| Crystal | Symmetry | Case | expt. | Theory | Remark | Result |
|---|---|---|---|---|---|---|
| tetragonal Mg6Zn2CN | #123 | +0.8% biaxial strain in the (100) plane | - | PET-OMat-S (machine-learned potential) | - | volume 16.6 Å³/atom |
| trigonal VSnS4 | #156 | no spin | - | PBE+D3(BJ) | - | energy relative to the ferromagnetic start 134.7 meV per V atom |
| BaTiO3 | Amm2 | - | - | DFT-PBE | - | energy relative to the Pm-3m structure -14.22 meV/atom |
| orthorhombic SnPbO3 | #38 | - | - | DFT-PBEsol | - | electron effective mass 0.27 m_e |
| orthorhombic Mg2GeZnO4 | #38 | - | - | DFT-PBE | - | hole mass (harmonic mean over directions) 2.188 m_e |
| La2TeI2 | - | two-dimensional (2D) nanosheet | - | DFT-r2SCAN | - | density of states within about 0.2 eV of the Fermi level 0.437 states/eV per atom |
| monoclinic ordered Hf0.5Zr0.5Se2 | #12 | -1% uniaxial strain along [100] | - | PBE+D3(BJ) | - | volume 24.1 Å³/atom |
| orthorhombic PbSnTe2 | #51 | +1% biaxial strain in the (001) plane, other dimensions held | - | DFT-r2SCAN | - | energy relative to the unstrained cell 2.026 meV/atom; mean in-plane stress, positive in tension 0.966 GPa |
| rhombohedral AgAu2Sb | #166 | at 4.5 GPa | - | DFT-r2SCAN | - | density of states within about 0.2 eV of the Fermi level 0.373 states/eV per atom |
| GeBiSbTe4 | - | sheet | - | DFT-PBE | doubtful | electron affinity 4.90 eV |
| monoclinic YLaSi2O7 | #5 | - | - | DFT-r2SCAN | - | volume 13.7 Å³/atom |
| monoclinic Li5AgCl6 | #12 | - | - | HSE06@PBE | - | theoretical band gap 5.37 eV |
| cubic PbZrO3 | Pm-3m | - | - | DFT-PBEsol | - | energy relative to the I4/m structure -9.31 meV/atom |
| Ti4CoAlN2 | P-6m2 | +1.5% uniaxial strain along [0001] | - | WC | - | density of states within about 0.2 eV of the Fermi level 0.759 states/eV per atom; energy relative to the unstrained cell 2.495 meV/atom; uniaxial stress, positive in tension 4.274 GPa |
| hexagonal lanthana | #164 | -2% biaxial strain in the (0001) plane | La2O3 (C-form, Ia-3): optical gap 5.6 eV (film, onset of strong absorption, UV absorption edge) | HSE06@PBE | - | theoretical smallest direct gap 5.817 eV |
| rhombohedral NaCa3VO6 | #167 | - | - | PBE+U | - | formation energy -2.89 eV/atom |
| 6H-zinc sulphide | #186 | - | ZnS (10-layer polytype, P63mc): volume 19.76 Å³/atom (diffraction) | PET-MAD-S 1.6 (machine-learned potential) | - | volume 19.6 Å³/atom |
| tetragonal Ca3HgO4 | #123 | - | - | DFT-PBEsol | - | theoretical band gap 0.17 eV |
| rhombohedral ordered Sn0.125Si0.875 | #160 | - | - | DFT-PBE | doubtful: the gap is so narrow that the bands may be crossed or inverted | theoretical smallest direct gap 0.403 eV |
| spinel magnesium orthosilicate | - | -0.8% uniaxial strain along [110] | unstrained Mg2SiO4 (Fd-3m): volume 9.36 Å³/atom (diffraction) | rigid-ion Morse (force field) | - | volume 9.6 Å³/atom |
| orthorhombic potassium niobate | #38 | - | - | GW (G0W0 from LDA) | - | theoretical smallest direct gap 4.648 eV |
| trigonal ordered Ga0.5In0.25Al0.25P | #156 | - | - | DFT-PBEsol | - | formation energy -0.36 eV/atom |
| rhombohedral Cu4Mn | #166 | at 4.5 GPa | - | DFT-PBE | - | lattice constant a 2.538 Å; lattice constant c 31.44 Å; density 8.778 g/cm³; mean distance to the nearest neighbour 2.538 Å; mean distance from the Cu site to its 12 nearest neighbours 2.546 Å |
| hexagonal Ba2Ag2PBi | #187 | - | - | DFT-PBEsol | - | volume 28.7 Å³/atom |
| monoclinic In8N7As | #8 | +2% biaxial strain in the (100) plane | - | DFT-PBE | - | lattice constant a 24.54 Å; lattice constant b 3.701 Å; lattice constant c 6.531 Å; density 6.336 g/cm³; mean distance to the nearest neighbour 2.223 Å; shortest distance from As to its first shell of neighbours 2.543 Å |
| BaSrZrHfO6 | F-43m | - | - | DFT-PBE | - | volume 14.7 Å³/atom |
| tetragonal PbZnTe2 | #115 | - | - | DFT (LDA) | doubtful: the gap is so narrow that the bands may be inverted | hole mass (harmonic mean over directions) 0.394 m_e |
| hexagonal Co4GePt | #187 | on the lattice of Co4GeSi | - | DFT-r2SCAN | - | density of states within about 0.2 eV of the Fermi level 0.799 states/eV per atom; spin polarisation near the Fermi level -56.42 %; largest spin moment on one atom 1.865 μB |
| hexagonal MoCrS4 | #187 | - | - | optB86b-vdW | doubtful: it includes the strain energy of another functional's geometry | formation energy -0.92 eV/atom |
| ordered W0.5Mo0.5SSe | - | two-dimensional (2D) nanosheet, +2.25% biaxial strain in its plane | - | DFT-PBE | - | energy relative to the unstrained cell 13.36 meV/atom; mean in-plane stress, positive in tension 3.134 N/m |
| TiO2-II | Pbcn | +1.2% biaxial strain in the (010) plane | unstrained TiO2 (P42/mnm): volume 10.38 Å³/atom (diffraction) | PET-OMat-S (machine-learned potential) | - | volume 10.6 Å³/atom |
| orthorhombic ordered Cd0.8Zn0.2Te | #44 | - | - | PET-MAD-S 1.6 (machine-learned potential) | - | volume 33.8 Å³/atom |